With PBE, we obtain for NdFe4P4 (#87) a volume of 14.0 Å³/atom. Calculations on Sn2GeSiO8 (#44) ((001)-plane biaxial strain: -1.2%) with WC yield a calculated smallest direct gap of 1.174 eV. With LDA, we obtain for Ba2TiNbSe6 (P-3m1) a density of states at the Fermi level of 0.148 states/eV per atom. With PBE, we obtain for MgZn5O6 (#156) ((0001)-plane biaxial strain: -2%) a hole mass (harmonic mean over directions) of 0.686 m_e. Calculations on Na2Ti7V2O19 (#12) with PBE+U yield a lattice constant a of 12.22 Å, a lattice constant b of 3.836 Å, a lattice constant c of 15.71 Å and a β of the conventional cell of 103.8 °. With SevenNet-0 (machine-learned potential), we obtain for B1 indium nitride (remark: without LO-TO splitting) a highest zone-center phonon of 267 cm-1. Experiment gives InN (F-43m) a highest zone-centre phonon of 457 cm⁻¹ (film, Raman scattering). Calculations on TaMoS2Se2 (P-6m2) (-1.2% biaxial strain in the (0001) plane) with PBE+D3(BJ) yield a volume of 18.8 Å³/atom. With PBE, we obtain for Pd3Cu3Sn2 (R-3m) a density of states within about 0.2 eV of the Fermi level of 0.342 states/eV per atom. Calculations on TiNbN2 (#12) ((001)-plane biaxial strain: -3%) with PBE yield a density of states within about 0.4 eV of the Fermi level of 0.417 states/eV per atom. With SevenNet-0 (machine-learned potential), we obtain for AgAlTi2O6 (#123) a volume of 11.2 Å³/atom. With PBE, we obtain for Ba2FeTaO6 (Fm-3m) a density of 7.362 g/cm³, a mean distance to the nearest neighbour of 2.196 Å, a lattice constant a of 8.183 Å and a mean distance from the Fe site to its 6 nearest neighbours of 2.078 Å. Calculations on ordered Ge1.5Si1.5N4 (#6) ((001)-plane biaxial strain: +2.25%) with PBEsol yield a lattice constant a of 7.998 Å, a lattice constant b of 3.061 Å, a lattice constant c of 7.768 Å, a density of 4.200 g/cm³, a mean distance to the nearest neighbour of 1.775 Å and a shortest distance from Ge to its first shell of neighbours of 1.823 Å. Calculations on orthorhombic perovskite barium titanate ((100)-plane biaxial strain: +1.2%) with revPBE yield a volume of 14.1 Å³/atom. Measurements on unstrained BaTiO3 (Amm2) find a volume of 12.85 Å³/atom (diffraction). Calculations on TaWCo6 (#187) ((11-20)-plane biaxial strain: -1.2%) with EAM (force field) yield an energy relative to the unstrained cell of -4.069 meV/atom and a mean in-plane stress, positive in tension of 1.066 GPa. Calculations on a two-dimensional structure of SnPt2Se3S3 with HSEsol yield a calculated band gap of 0.71 eV. Calculations on TaNbCN (#160) with PET-MAD-S 1.6 (machine-learned potential) yield an energy relative to the R-3m order with 25% unlike pairs of -8.022 meV/atom.